Computed values

AgCoF4 in P213 by PBE+U => maximum local spin moment 3.070 μ_B
AlBa4FeNb2O12 in Amm2, under uniaxial strain of +1.5% in the [010] direction by HSE06 => maximum local spin moment 4.197 μ_B
Al4CuMgO8 in F-43m, under uniaxial strain of -1% in the [001] direction by PBEsol => maximum local spin moment 0.609 μ_B, strain-induced change in total energy 0.292 meV atom⁻¹, uniaxial stress (tension positive) -0.974 GPa
B1 CrN by HSE06 (remark: not the ground state) => maximum local spin moment 2.514 μ_B [measured: ordered moment 2.4 μB (for Cr, in the orthorhombic phase below the Néel point, by neutron diffraction)]
BrI5K2Os in I4mm by HSE06 => maximum local spin moment 1.666 μ_B
MnO2 in Fd-3m, magnetic ordering: ferromagnetic by LDA+U => maximum local spin moment 3.116 μ_B [measured: MnO2 (rutile, P42/mnm): ordered moment 2.34 μB (for Mn, neutron scattering)]
Bi2MnSr in I-4m2, under uniaxial strain of +1.5% in the [110] direction by PBEsol => maximum local spin moment 3.724 μ_B, strain-induced change in total energy 1.534 meV atom⁻¹, uniaxial stress (tension positive) 1.188 GPa [measured: unstrained Bi2MnSr (I4/mmm): ordered moment 3.75 μB (single crystal, for Mn, 10 K, single-crystal neutron diffraction)]
Be15Nb6Ni8 in Fm-3m by PBE => maximum local spin moment 0.000 μ_B
Pd4Ni3 in R-3m, spins alternating (11-20) planes by r2SCAN => maximum local spin moment 1.138 μ_B
CoTe2Zn in P-4m2, (001) in-plane biaxial strain of +1.5% by PBEsol+U => maximum local spin moment 2.301 μ_B
K2NiV2O7 in P2 by r2SCAN => maximum local spin moment 1.670 μ_B
MnO6RuSr3 in R-3c by PBE+U => maximum local spin moment 4.520 μ_B